Simulation summary

CaCoFe2O6 in C2 by r2SCAN meta-GGA (remark: the magnetic order is undecided) → maximum local magnetic moment 3.79 μB, magnetic polarization J 0.00 T, E(lowest non-FM order) − E(FM) -29 meV per magnetic atom
CoBr2 in I-42d by r2SCAN meta-GGA → maximum local magnetic moment 2.46 μB, magnetic polarization J 0.00 T, E(lowest non-FM order) − E(FM) -37 meV per magnetic atom [measured: CoBr2 (P-3m1): ordered moment = 2.8 μB (for Co, neutron diffraction)]
monoclinic Cs2LiNiF6 in C2/m by r²SCAN+U (remark: the magnetic order is undecided) → maximum local magnetic moment 0.89 μB, magnetic polarization J 0.07 T, E(lowest non-FM order) − E(FM) 0.0 meV per magnetic atom
orthorhombic chromium oxide hydroxide (CrO(OH)) in Pnma by r²SCAN+U+rVV10 → maximum local magnetic moment 2.44 μB, magnetic polarization J 1.08 T, E(lowest non-FM order) − E(FM) 1 meV per magnetic atom
Ti2ReNi in Fm-3m by r2SCAN meta-GGA → maximum local magnetic moment 0.48 μB, magnetic polarization J 0.00 T, magnitude of the spin polarization at the Fermi level 0.0 %, E(lowest non-FM order) − E(FM) -10 meV per magnetic atom
Gd5Sn3 in P63/mcm by r2SCAN meta-GGA → maximum local magnetic moment 7.39 μB, magnetic polarization J 1.87 T, magnitude of the spin polarization at the Fermi level 82 %, E(lowest non-FM order) − E(FM) 55 meV per magnetic atom
tetragonal spinel Mn2FeO4 by r2SCAN meta-GGA → maximum local magnetic moment 3.56 μB, magnetic polarization J 0.62 T, magnitude of the spin polarization at the Fermi level 100 %, E(lowest non-FM order) − E(FM) -246 meV per magnetic atom [measured: Mn2FeO4 (spinel): saturation moment per atom = 0.221 μB]
tetragonal La2Mn2O3Se2 in I4/mmm by DFT (PBE) → maximum local magnetic moment 3.70 μB, magnetic polarization J 0.00 T, E(lowest non-FM order) − E(FM) -264 meV per magnetic atom [measured: ordered moment = 4.5 μB (tetragonal layered, for Mn, neutron powder diffraction)]